DFT results

crystal, symmetry, system, functional, remark, result, observed
hexagonal ordered In0.5Ga0.5S, P-6m2, "Br_{S} (next to 3 In), 6.25% Br", optB86b-vdW, "doubtful: the moment doesn't fit the electron count, so bands are partly filled on this k-mesh", cell spin magnetic moment 0.558 Bohr magnetons; maximum spin magnetic moment on a single atom 0.079 Bohr magnetons, -
post-perovskite CaIrO3, -, -, LDA, doubtful, maximum spin magnetic moment on a single atom 0.001 Bohr magnetons, -
LiYNCl, R3m, -, PBE, -, formation enthalpy -1.6 eV per atom, -
Zr2CS MAX phase, -, "P_{S}, 1 in 8", PBEsol, doubtful, substitution energy 1.1 eV, -
(110)-oriented tetragonal Ti2CN surface, P4/mmm, 10.7 Å film, PBE, -, average nearest-neighbour interatomic distance 2.076 Å; separation of the film's two opposite outermost atomic planes 8.706 Å; shortest interatomic distance 1.995 Å, -
trigonal ScAl2N3, P-3m1, "neutral Al_{Sc}, 36-atom cell, from the pure elements", PBE, -, defect formation energy 0.5 eV, -
rhombohedral ordered In0.4Ga0.2Al0.4P, R3m, -, HSE06+D3(BJ), -, computed minimum direct band gap 2.016 eV, -
CuAu-type MgIn, -, -, PBE, -, mean atomic volume 24 A^3/atom, volume = 23.03 Å³/atom (diffraction)
monoclinic LiNbO3, C2/m, -, PBE, -, formation enthalpy -2.5 eV per atom, "LiNbO3 (R3c): formation enthalpy = -1338 kJ/mol, or -2.774 eV/atom"
monoclinic PbCdHgSeTe2, Cm, -, LDA, doubtful: it includes the strain energy of another functional's geometry, mixing enthalpy with respect to Cm PbCd2SeTe2 and Cm PbHg2SeTe2 4.080 meV atom⁻¹, -
hexagonal CaCuP, P63/mmc, "Pd_{Cu}, 1 in 8", r²SCAN, -, substitution energy -0.5 eV, -
(001)-oriented rock-salt LaSe surface, -, 15.3 Å film, BLYP, -, average DOS within approximately ±0.2 eV of the Fermi level 0.577 states/eV per atom, -
tetragonal HfTaNbC3, I4mm, "Sn_{Nb}, 1 in 5", r²SCAN, -, average DOS within approximately ±0.4 eV of the Fermi level 0.274 states/eV per atom, -
orthorhombic BaSi, Cmcm, -, PBE+D3(BJ), -, computed Eg 0.0 eV, -
rutile VO2, P42/mnm, "(100) surface, 6.9 Å film", PBEsol, doubtful, surface energy per unit area 0.8 J/m^2, -
NbN, I41md, "(110) surface, 5.1 Å film", r²SCAN, -, average nearest-neighbour interatomic distance 2.115 Å; separation of the film's two opposite outermost atomic planes 4.018 Å; shortest interatomic distance 2.091 Å, -
Cd5Se3Te2, Imm2, -, HSE06@PBE, -, computed minimum direct band gap 0.941 eV, "CdSe0.6Te0.4 (hexagonal, P63mc): band gap = 1.55 eV (film, optical absorption)"
CsMgCl3, P63/mmc, "S substituting for Cl, 1 in 18", PBE, -, cell spin magnetic moment 0.999 Bohr magnetons; maximum spin magnetic moment on a single atom 0.498 Bohr magnetons, -
In3GaSe4, P1, -, PBE+D3(BJ), -, computed Eg 0.8 eV, -
(10-11)-oriented trigonal CaMg2Sb2 surface, P-3m1, 7.1 Å film, PBE+D3, -, ionization energy 4.9 eV, -
LaRu2Al2B, P4/mmm, -, LAK, -, average DOS within approximately ±0.4 eV of the Fermi level 0.368 states/eV per atom, -
cubic ordered Sc0.125Ga0.125Al0.75N, F-43m, -, PBEsol, -, G_Hill 95.34 GPa; E_VRH 245.1 GPa; maximum phonon frequency at Γ (simulation cell) 734.6 cm⁻¹; mixing enthalpy with respect to P-43m GaAl3N4 and P-43m ScAl3N4 5.852 meV atom⁻¹, -
CaTe2, Pa-3, "As substituting for Te, 1 in 16", r²SCAN, -, lattice constant a 7.554 Å; average nearest-neighbor distance at the doped site 2.555 Å; relative variation of the volume per atom -1.081 %, -
MgB2TiO6, R-3, "neutral B vacancy, 40-atom cell", vdW-DF-C09, -, cell spin magnetic moment 3 Bohr magnetons; maximum spin magnetic moment on a single atom 0.563 Bohr magnetons, -